First-principles data

r2SCAN predicts that the (511) surface of MnNi2 (Cmmm) has a work function φ of 4.33 eV.
r²SCAN+rVV10 predicts that PbCd2Cl6 (P-31m, No. 162) has a shear modulus G of 12 GPa and a Young's modulus of elasticity of 32 GPa.
r2SCAN predicts that CaY2O4 (Pnma, No. 62) has a D_calc of 4.85 g cm⁻³, an energy above the convex hull of competing phases of 61 meV per atom and an atomization energy per atom of 6.71 eV/atom.
HSE06 predicts that Zn4BeS5 (I-4m2, No. 119) has a calculated E_g of 3.76 eV.
r2SCAN predicts that Sr5Ag2O8 (I4/mmm) has a calculated E_g of 1.17 eV.
r2SCAN predicts that FePt6Zn (113) (P4/mmm, No. 123) has an E_surf of 1.93 J m-2.
HSE06 gives CuInSeS (I212121, No. 24) a calculated E_g of 1.06 eV. As measured, CuInSeS (alloy, I-42d) has a band gap of 1.2 eV.
derived from r²SCAN and from the RPA on formation and cohesion (on r²SCAN's orbitals) predicts that Sr6BiAl(BO3)6 (R-3, No. 148) has a shift in formation energy E_f on going from DFT to RPA of -0.04 eV/atom.
HSE06 predicts that Ca5Ga6O14 (Cmc21, No. 36) has a calculated E_g of 4.91 eV.
r2SCAN predicts that AlHf4N3 (P63/mmc) has a mean atomic volume of 13.6 Å^3/atom.
r²SCAN+rVV10 gives In2SnBi2 (C2/m, No. 12) (non-spin-polarized) a formation enthalpy of 0.06 eV/atom.
G0W0 from HSE06 gives Ba4GaSbO8 (Cmmm, No. 65) a min. E_g^dir (G0W0, HSE06 start) of 5.22 eV and a minimum direct gap minus fundamental gap (G0W0 on HSE06) of 0.00 eV.
r2SCAN predicts that Ba5OS4 (130) (I4, No. 79) has an E_surf of 0.33 J m-2.
the RPA on formation and cohesion (on r²SCAN's orbitals) predicts that L21 Co2TaAl has a cohesive energy in the random-phase approximation of 5.33 eV/atom.
diffusion Monte Carlo on cohesion (with LDA's fixed nodes) gives BeCdGe2P4 (I-4, No. 82) a diffusion Monte Carlo cohesive energy of 3.35 eV/atom.
r2SCAN gives Fe8Co (101) (I4/mmm, No. 139) an E_surf of 2.62 J m-2.
r2SCAN predicts that Sc6TeO12 (R-3, No. 148) has a D_calc of 4.53 g cm⁻³, an energy above the convex hull of competing phases of -23 meV per atom and an atomization energy per atom of 6.52 eV/atom.
r2SCAN predicts that FeCo3Al2 (01-12) (P-3m1, No. 164) has a work function φ of 4.80 eV.
r2SCAN gives LaRh2B2C (I4/mmm, No. 139) a bulk modulus B of 198 GPa.
r²SCAN+U gives HfTiO4 (hafnium titanate) (P2/c, No. 13) a formation enthalpy of -3.58 eV/atom. In the lab, HfTiO4 (orthorhombic alpha-PbO2 type, disordered, Pbcn) shows a formation enthalpy of -2034 kJ/mol (powder, 298 K, oxide-melt solution calorimetry with tabulated oxide enthalpies).
HSE06 predicts that Si3As4 (I-42m, No. 121) has a calculated E_g of 0.71 eV.
r2SCAN predicts that La2NiSnO6 (P21/c, No. 14) has a max. atomic moment of 1.65 Bohr magnetons, a saturation magnetisation μ_0M_s of 0.00 T and an energy advantage of parallel spin alignment over the best alternative arrangement of -7 meV per magnetic atom.
r²SCAN+rVV10 gives Bi10Se3 (0001) (R-3m, No. 166) an E_surf of 0.26 J m-2.
an optimally tuned hybrid with spin-orbit coupling predicts that BaHgS2 (Pmc21, No. 26) has a calculated E_g of 2.35 eV.